Hf3Si3N8 (space group Imm2) was studied in PET-OMAD-S+D3(BJ) (machine-learned potential) (remark: without LO-TO splitting), where its highest zone-center phonon frequency equals 993 cm-1.

Within DFT (LDA), KMgN2Y (space group P-4m2) (remark: doubtful; without LO-TO splitting) is found to have a highest zone-center phonon frequency of 518 cm-1.

In3Pt2 (space group P-3m1) was studied in DFT (PBE) (remark: without LO-TO splitting), where its highest zone-center phonon frequency equals 167 cm-1.

Within MACE-MPA-0 (machine-learned potential), CrNW (space group P4/nmm) (remark: without LO-TO splitting) is found to have a highest zone-center phonon frequency of 456 cm-1.

Ba2P (space group R-3m) was studied in DFT (LDA) (remark: without LO-TO splitting), where its highest zone-center phonon frequency equals 207 cm-1.

Within DFT (PBEsol), germanium(IV) sulfide-II (remark: without LO-TO splitting) is found to have a highest zone-center phonon frequency of 402 cm-1.

Within EAM (force field), CoCu3 (space group Pm-3m) (remark: without LO-TO splitting) is found to have a highest zone-center phonon frequency of 289 cm-1.

Within SevenNet-0 (machine-learned potential), Sc2InAl3Cd3O12 (space group Cm) (remark: without LO-TO splitting) is found to have a highest zone-center phonon frequency of 643 cm-1.

Within PET-OMat-S (machine-learned potential), Si3W2Zr3 (space group P63/mcm) (remark: without LO-TO splitting) is found to have a highest zone-center phonon frequency of 381 cm-1.

Within DFT (PBE), AsLi2NPb (space group P4/mmm) (+1% (001) biaxial strain) (remark: without LO-TO splitting) is found to have a highest zone-center phonon frequency of 483 cm-1.

Within DFT (r2SCAN), AlMoN2 (space group P-3m1) (on the lattice of VMoN2) (remark: without LO-TO splitting) is found to have a highest zone-center phonon frequency of 709 cm-1.

t-tellurium was studied in r²SCAN+D3(BJ)-ATM (remark: without LO-TO splitting), where its highest zone-center phonon frequency equals 140 cm-1. Experimentally, it has a highest zone-centre phonon of 141.1 cm⁻¹ (hexagonal (trigonal) tellurium, Raman).